[rVV10] Pt₂TiNbS₈ (C2/m): formation energy = -0.87 eV per atom
[optB88-vdW] Al₈AgNi₆Pt (Cmmm): calculated band gap = 0.00 eV
[PET-OMat-S (machine-learned potential)] Ti₃SbTe₆ (R3̄): volume = 29.4 Å³ per atom
[TASK] monoclinic TaBiBa₂O₆, +0.75% uniaxial strain along [001]: onset of strong absorption (10 per μm) = 4.284 eV, reflectance at 589 nm = 13.58 %, refractive index at 589 nm = 2.167, extinction coefficient at 589 nm = 0.000, refractive index at 193 nm = 2.593, extinction coefficient at 193 nm = 1.337
[DFT-HSE06] Sc3O (P6322), +1.5% biaxial strain in the (0001) plane, other dimensions held: calculated band gap = 0.00 eV
[HSE06+BSE] TlGaF₆ (R3̄): binding energy of the lowest direct exciton = 1.228 eV, energy of the lowest bright exciton = 3.918 eV, refractive index at 589 nm with excitons = 1.679
[DFT-PBEsol] Cu₂KRb₃Sb₂ (Pm) (remark: doubtful): hole mass (harmonic mean over directions) = 1.878 m_e
[SevenNet-l3i5 (machine-learned potential)] SnAgLiN₂ (P4̄m2): volume = 14.5 Å³ per atom
[DFT-PBEsol] ScNa₂SbS₄ (P2/m) (remark: without LO-TO splitting): highest zone-center phonon frequency = 298 cm⁻¹
[rSCAN] SnAlAu₂Ba (P4/nmm): density of states within about 0.2 eV of the Fermi level = 0.510 states/eV per atom
[DFT-HSE06] Cu₃Pt₂Co (Pmmm), +1.5% biaxial strain in the (001) plane, other dimensions held: density of states within about 0.2 eV of the Fermi level = 0.272 states/eV per atom, spin polarisation near the Fermi level = -13.85 %, largest spin moment on one atom = 2.431 μB
[r2SCAN+rVV10] AlV₂N (P6₃/mmc): density of states within about 0.2 eV of the Fermi level = 0.623 states/eV per atom
[MS0] CuPt₄Ni₃ (P4/mmm), at 10 GPa: net magnetic moment = 0.54 μB per atom
[MACE-MPA-0 (machine-learned potential)] Mn₄N (Pm3̄m), +0.8% uniaxial strain along [111]: volume = 10.5 Å³ per atom [observed: unstrained Mn4N (Pm-3m): volume = 11.57 Å³/atom (diffraction)]
[DFT-r2SCAN] AlNaCs₂I₆ (P3̄m1): volume = 43.9 Å³ per atom
[PET-OMAD-S (machine-learned potential)] Zn₅Cd₃Se₄Te₄ (R3m): elastic constant C44 = 17.14 GPa, Poisson's ratio (Hill average) = 0.328, longitudinal speed of sound in a polycrystal = 3.640 km/s, transverse speed of sound in a polycrystal = 1.840 km/s, elastic Debye temperature = 203.9 K
[DFT-PBEsol] UMgBa₂O₆ (Fm3̄m), +2% biaxial strain in the (111) plane: energy relative to the unstrained cell = 7.820 meV/atom, mean in-plane stress, positive in tension = 4.180 GPa
[DFT-HSE06] L10 GaMn (P4/mmm) (remark: not the ground state): density of states within about 0.4 eV of the Fermi level = 0.466 states/eV per atom, largest spin moment on one atom = 3.811 μB
[DFT-r2SCAN] NiAuPt₄Co₂ (P4mm): net magnetic moment = 0.81 μB per atom
[DFT-r2SCAN] Al₅CuMn₂ (Amm2): net magnetic moment = 0.62 μB per atom
[r2SCAN+rVV10] HfZrS2Te2, sheet (remark: doubtful): work function = 5.08 eV
[MACE-MPA-0 (machine-learned potential)] rutile TiO₂: volume = 10.7 Å³ per atom [observed: volume = 10.39 Å³/atom (300 K, diffraction)]
[WC] beta-Co, -1% uniaxial strain along [001]: density of states within about 0.2 eV of the Fermi level = 1.135 states/eV per atom, mean Fermi velocity = 3.764 10⁵ m/s, spin polarisation near the Fermi level = -73.59 %, largest spin moment on one atom = 1.686 μB [observed: Co (cubic close-packed (fcc), nanocrystalline, Fm-3m): ordered moment = 1.8 μB (film, 21.6 nm, for Co, 300 K, SQUID magnetometry)]
[DFT-r2SCAN] Co₃ZrTi₂ (P4/mmm) (remark: without LO-TO splitting): highest zone-center phonon frequency = 301 cm⁻¹
[SevenNet-l3i5 (machine-learned potential)] Cu₂Ca₃O₅ (Immm): lowest optical phonon at the zone centre (negative if imaginary) = 82.37 cm⁻¹
[HSE06+D3] CH₄N₂O (Pnma), at 6 GPa: volume = 6.6 Å³ per atom
[B3LYP] Ge₇Si (P4̄m2), -1.6% biaxial strain in the (001) plane (remark: doubtful: the k-mesh, or the interpolation on it, may be too coarse): calculated smallest direct gap = 1.653 eV
[DFT-PBEsol] Al₃PdCo₂Zr₃ (P6̄2m): formation energy = -0.66 eV per atom
[PET-MAD-S 1.6 (machine-learned potential)] Cd₂Pb₂S₃Te (Amm2) (remark: without LO-TO splitting): highest zone-center phonon frequency = 266 cm⁻¹
[PBEsol+DMFT] TaVSi2As2 (P4mm): largest lasting moment of a d shell in the paramagnet = 0.080 μB, largest instantaneous moment of a d shell = 1.799 μB, mass enhancement of the quasiparticles = 1.099
[HSEsol+SOC] Ti3MoCo2Si3 (Amm2), +2% biaxial strain in the (001) plane: density of states within about 0.2 eV of the Fermi level = 0.389 states/eV per atom
[DFT-r2SCAN] TaMo15 (Pm-3m), +1.5% biaxial strain in the (001) plane: volume = 16.1 Å³ per atom